{"compound": "orthorhombic ordered Zr0.25Ti0.75N", "space_group": "#65", "system": "(001)-plane biaxial strain: -1.6%", "method": "PBE", "volume [Å³/atom]": 10.1}
{"compound": "rhombohedral Hf2Zr2SnO10", "space_group": "#166", "method": "PBEsol", "volume [Å³/atom]": 10.8}
{"compound": "cubic zirconium oxide sulfide (ZrOS)", "space_group": "#216", "measured": "ZrOS (P213): volume = 15.40 Å³/atom (diffraction)", "method": "WC", "volume [Å³/atom]": 15.7}
{"compound": "InS", "space_group": "C2/m", "system": "at 1.5 GPa", "measured": "InS (Pnnm) at ambient pressure: volume = 23.29 Å³/atom (diffraction)", "method": "PBE+D3(BJ)", "volume [Å³/atom]": 21.4}
{"compound": "orthorhombic ordered SnS0.75Se0.25", "space_group": "#65", "system": "(001)-plane biaxial strain: +1.5%", "method": "MACE-MPA-0 (machine-learned potential)", "volume [Å³/atom]": 26.2}
{"compound": "cubic IrCoAl2", "space_group": "#225", "method": "PET-OMat-S (machine-learned potential)", "volume [Å³/atom]": 12.8}
{"compound": "rhombohedral Hf2Zr2NbN5", "space_group": "#160", "system": "(0001)-plane biaxial strain: -1.5%", "method": "SevenNet-0 (machine-learned potential)", "volume [Å³/atom]": 11.7}
{"compound": "tetragonal tungsten monophosphide (WP)", "space_group": "#109", "measured": "WP (Pnma): volume = 14.39 Å³/atom (diffraction)", "method": "PBEsol", "volume [Å³/atom]": 14.3}
{"compound": "orthorhombic tungsten(VI) dioxydibromide (WO2Br2)", "space_group": "#51", "system": "uniaxially strained by +1% along [100]", "method": "rev-vdW-DF2", "volume [Å³/atom]": 25.2}
{"compound": "cubic CsO4Cl", "measured": "volume = 21.01 Å³/atom (diffraction)", "method": "PET-OMat-S (machine-learned potential)", "volume [Å³/atom]": 22.1}
{"compound": "In4As3N", "space_group": "P-43m", "method": "r2SCAN", "volume [Å³/atom]": 24.7}
{"compound": "monoclinic Y2ScBN4", "space_group": "#10", "method": "PBEsol", "volume [Å³/atom]": 11.9}